Calculated properties

## triiron carbide (Fe3C), (100) surface slab, around 8 Å in thickness
DFT-r2SCAN results
net spin moment: 1.86 μ_B/atom

## Co3Cu3Sn2 (Pmm2)
DFT-PBEsol results
net spin moment: 0.30 μ_B/atom

## MgCdZnCuO4 (Pm)
DFT-r2SCAN results
net spin moment: 0.12 μ_B/atom

## FeNiB2 (Amm2)
DFT-PBE results
net spin moment: 0.29 μ_B/atom

## Sr2MnSnO6 (P-3m1)
DFT-HSE06 results
net spin moment: 0.30 μ_B/atom

## Fe2CoNi(110) slab (Pmmm), slab thickness = 6.1 Å
DFT (LDA) results
net spin moment: 1.88 μ_B/atom

## Co3Pd2, (001) surface slab, thickness ≈ 8 Å, indexed as {210} in the underlying cubic cell
WC results
net spin moment: 1.25 μ_B/atom

## Ta3VZr4C4N4 (P3m1)
DFT-PBE results
remark: doubtful
net spin moment: 0.00 μ_B/atom

## manganese monoarsenide (MnAs) (Pnma), (100) face, slab thickness = 5.4 Å
DFT-PBEsol results
net spin moment: 1.41 μ_B/atom

## FeSi (P63/mmc), (10-10) surface, 4.8 Å film
DFT-PBEsol results
net spin moment: 0.30 μ_B/atom

## FeCoPd2 (Pmmm)
DFT-r2SCAN results
net spin moment: 1.49 μ_B/atom

## Li2VAlO4 (Pmmn)
HSE06+D3(BJ) results
net spin moment: 0.25 μ_B/atom

## Co3Ir(0001) slab (P6_3/mmc), slab thickness = 8.2 Å
DFT-PBE results
net spin moment: 1.44 μ_B/atom

## CoNiO4 (P2/m), freestanding sheet, 1 monolayer
DFT-PBEsol results
net spin moment: 0.16 μ_B/atom

## manganese(II) selenite (MnSeO3) (Pnma)
MS2 results
remark: not the ground state
net spin moment: 1.00 μ_B/atom

## Mn3CuN (R-3m)
DFT-r2SCAN results
remark: not the ground state
net spin moment: 1.96 μ_B/atom

## manganese monoantimonide (MnSb), (11-20) surface slab, approx. thickness 8 Å, Pt instead of the outermost Mn
DFT-r2SCAN results
net spin moment: 0.76 μ_B/atom

## TiNbO4 (I-4m2)
BLYP results
net spin moment: 0.09 μ_B/atom

## RuCoGeSi (P21)
DFT-PBEsol results
net spin moment: 0.21 μ_B/atom

## FeCoNi, (001) surface slab, slab thickness of about 12 Å, indexed in the ordered cell, Fe atoms nearest the surface replaced with Ru
BLYP results
net spin moment: 1.37 μ_B/atom

## Zr2Ti2CrN5(010) slab (Immm), slab thickness = 8.7 Å
DFT-r2SCAN results
net spin moment: 0.29 μ_B/atom

## Mn3Fe2RuAs3 (Amm2)
PBE+rVV10L results
net spin moment: 1.42 μ_B/atom

## Fe2SeTe (Pmmn)
DFT (LDA) results
net spin moment: 0.68 μ_B/atom

## alpha-elemental iron(111) slab, slab thickness = 8.1 Å
DFT-PBE results
net spin moment: 2.31 μ_B/atom

## VNbO4(100) slab (I-4m2), slab thickness = 5.8 Å
DFT-PBE results
net spin moment: 0.25 μ_B/atom

## Ti2CrN3 (Immm)
DFT-PBE results
net spin moment: 0.33 μ_B/atom

## fcc nickel(001) slab, slab thickness = 5.3 Å
WC results
net spin moment: 0.72 μ_B/atom

## YCo3NiB (P6/mmm)
TPSS results
remark: doubtful
net spin moment: 0.35 μ_B/atom
experiment: saturation moment per atom = 0.283 μB

## cubic perovskite BaRuO3 (Pm-3m)
DFT-PBEsol results
net spin moment: 0.30 μ_B/atom
experiment: saturation moment per atom = 0.16 μB (3C cubic perovskite)

## fcc cobalt metal
vdW-DF-cx results
net spin moment: 1.57 μ_B/atom
experiment: saturation moment per atom = 1.7 μB (close-packed cubic)

## LiLaVO4(100) slab (P4/nmm), slab thickness = 7.6 Å
DFT-PBE results
net spin moment: 0.14 μ_B/atom

## ordered Hf0.5Zr0.25Ti0.25Cl3 (P-31m)
DFT (LDA) results
remark: doubtful: the k-mesh, or the interpolation on it, may be too coarse
net spin moment: 0.04 μ_B/atom